Computed values

PBEsol+U predicts that SrZn2P2 (P-3m1) has a calculated largest Eg near the Fermi energy of 0.809 eV and a calculated gap between the highest occupied and lowest unoccupied levels of 0.809 eV. Experiment gives SrZn2P2 (P-3m1) a band gap of 1.7 eV (powder, diffuse reflectance).

r2SCAN gives a neutral Zn-on-La antisite in La2RuZn3 (R-3m) (24-atom cell, from the pure elements) an E_form of 0.6 eV.

HSEsol gives α-cadmium diphosphide a calculated largest Eg near the Fermi energy of 2.043 eV and a calculated gap between the highest occupied and lowest unoccupied levels of 2.043 eV. As measured, CdP2 (P43212) has a band gap of 2.06 eV (single crystal, 300 K).

PBEsol gives Sc5GeS5 (C2/m) a ΔHf of -1.8 eV per atom.

HISS predicts that Se substituting for S (site 3 of 8) in NbWS4 (R3m) (1 in 24) has a N(E) within ~0.4 eV of EF of 0.303 states/eV per atom.

r2SCAN+D3(BJ) gives an ultrathin sheet of SiSe (silicon monoselenide) (Cmc21) (3-layer-thick film) an electron effective mass m* of 0.31 mₑ.

SevenNet-l3i5 (machine-learned potential) predicts that platinum substituting for palladium (Pt_Pd) (4-fold site) in Ba2YPd3Sb4 (C222) (1 in every 9 substituted) has a substitution energy E_sub of 0.0 eV.

OFR2 gives niobium substituting for molybdenum (Nb_Mo) in V2MoCr (Fm-3m) (1 in every 8 substituted) (remark: doubtful: it includes the strain energy of another functional's geometry) a substitution energy E_sub of 0.6 eV.

r2SCAN+rVV10 gives a neutral strontium vacancy defect (Vac_Sr) in SrCuCrS3 (P21/m) (periodic cell with 24 atoms) (remark: doubtful: the moment doesn't fit the electron count, so bands are partly filled on this k-mesh) a net magnetic moment of the simulation cell (spin only) of 10.67 Bohr magnetons and a largest local spin magnetic moment μ_spin of 2.896 Bohr magnetons.

HSE06 gives a neutral uranium vacancy defect (Vac_U) in double perovskite Ba2UZnO6 (periodic cell with 40 atoms) (remark: doubtful: the moment doesn't fit the electron count, so bands are partly filled on this k-mesh) a calculated largest Eg near the Fermi energy of 2.614 eV, a calculated gap between the highest occupied and lowest unoccupied levels of 0.000 eV, a net magnetic moment of the simulation cell (spin only) of 1 Bohr magnetons and a largest local spin magnetic moment μ_spin of 0.055 Bohr magnetons.

r2SCAN gives a neutral P vacancy (site 2 of 2) in Ga5P3As2 (Imm2) (50-atom cell, from the pure elements) an E_form of 3.9 eV.

r2SCAN gives HfZr2O (C2/c) a density of 8.864 g/cm^3, a nearest-neighbor distance averaged over all atoms of 2.252 Å, a lattice parameter a of 9.680 Å, a unit-cell parameter b of 5.656 Å, a cell parameter along the c axis of 6.115 Å and a lattice angle β of the conventional cell of 122.5 degrees.

MS-B86bl gives a thin (001)-oriented layer of WAl (thickness ≈ 11 Å, Ga substituted for the outermost Al) a work function of 3.8 eV.

HSE06 gives the (010) surface of WCo5Pt6 (Cmmm) (17.0 Å film) a net spin moment of 1.0 Bohr magnetons per atom.

SCAN predicts that YAgZrS4 (Imma) has a ΔHf of -1.7 eV per atom.

PBEsol predicts that a (100)-oriented surface of Sc2Te3 (scandium(III) telluride) (Fddd) (4.1 Å thick film) has an electron affinity of 4.3 eV.